Measurements on SrGeO3 (C2/c) at ambient pressure find a volume of 15.91 Å³/atom (293 K, diffraction). perovskite strontium metagermanate (under 10 GPa) was studied in DFT-r2SCAN, where its atomic volume equals 11 Å3/atom.
Nb8Ga [Fmmm] was studied in DFT-r2SCAN, where its atomic volume equals 18 Å3/atom.
Within DFT-r2SCAN, Pb3SnO6 [R-3] is found to have an atomic volume of 14 Å3/atom.
When TaPt2 (Cmcm) is measured, the volume is 15.90 Å³/atom (diffraction). Within r2SCAN+SOC, TaPt2 [Immm] is found to have an atomic volume of 16 Å3/atom.
YHfGe [P4/nmm] was studied in r2SCAN+SOC, where its atomic volume equals 23 Å3/atom.
Within DFT-PBEsol, ordered Mg0.75Zn0.25O [P-43m] (under 8 GPa) is found to have an atomic volume of 11 Å3/atom.
Within SOGGA11, Nb2Mo4IrGa [Pm] is found to have an atomic volume of 16 Å3/atom.
Within DFT-r2SCAN, ZrTiN2O [C2/m] is found to have an atomic volume of 12 Å3/atom.
Within DFT (LDA), CuGa2AsS2 [I-4m2] is found to have an atomic volume of 19 Å3/atom.
Within DFT (LDA), K2ScInI4Br2 [P-1] is found to have an atomic volume of 37 Å3/atom.
Ag3Al [Pm-3m] was studied in PET-OMat-S (machine-learned potential), where its atomic volume equals 17 Å3/atom.
Within DFT-HSE06, CuAlSiSe4 [I-4] is found to have an atomic volume of 23 Å3/atom.
BeS [P-3m1] was studied in SevenNet-0+D3(BJ) (machine-learned potential), where its atomic volume equals 16 Å3/atom.
In the lab, ScN (Fm-3m) shows a volume of 11.39 Å³/atom (diffraction). Within DFT-PBEsol, ScN (scandium mononitride) [P42/mnm] is found to have an atomic volume of 14 Å3/atom.
Within DFT-r2SCAN, K2MgH3F [Immm] (under 4.5 GPa) is found to have an atomic volume of 14 Å3/atom.
InScCu2O2Te2 [P4mm] was studied in DFT-HSE06, where its atomic volume equals 18 Å3/atom.
Within DFT-PBEsol, Sr2BiSbO6 [R-3] is found to have an atomic volume of 15 Å3/atom.
Within LAK, CsRhTe2 [R-3m] is found to have an atomic volume of 33 Å3/atom.
Within DFT (LDA), InGa3P2Sb2 [C2] is found to have an atomic volume of 25 Å3/atom.
BAl4N2As3 [I-4m2] was studied in PET-OMAD-S (machine-learned potential), where its atomic volume equals 15 Å3/atom.
Within MEAM (force field), Si2C3 [I-4m2] (under 2.5 GPa) is found to have an atomic volume of 9 Å3/atom.
SrMg2Pd [R3m] was studied in SevenNet-l3i5 (machine-learned potential), where its atomic volume equals 27 Å3/atom.
Al2BP3 [P3m1] (at 1.5 GPa) was studied in PET-OMat-S (machine-learned potential), where its atomic volume equals 18 Å3/atom.
When RbIO3 (Pm-3m) is measured, the volume is 18.47 Å³/atom (diffraction). Within DFT-HSE06, RbIO3 (rubidium iodate) [R3m] is found to have an atomic volume of 19 Å3/atom.
When RbInW2O8 (P-3m1) is measured, the volume is 18.70 Å³/atom (diffraction). Within DFT-PBEsol, RbInW2O8 [P-3m1] is found to have an atomic volume of 19 Å3/atom.
Within PET-OMAD-S (machine-learned potential), Ta3MoW4 [P4/mmm] is found to have an atomic volume of 16 Å3/atom.
Within DFT-PBEsol, BaRh [P63/mmc] is found to have an atomic volume of 29 Å3/atom.
TaV2Mn [Immm] was studied in DFT-HSE06, where its atomic volume equals 14 Å3/atom.
Within DFT-r2SCAN, Zn5Se3STe [Cm] is found to have an atomic volume of 23 Å3/atom.
Rb2NaTa3O9 [P-3m1] was studied in r2SCAN-L, where its atomic volume equals 13 Å3/atom.
HfFeNiSi2 [I-4m2] was studied in DFT-HSE06, where its atomic volume equals 13 Å3/atom.
Ga2SSe2 [I41md] was studied in DFT-PBEsol, where its atomic volume equals 27 Å3/atom.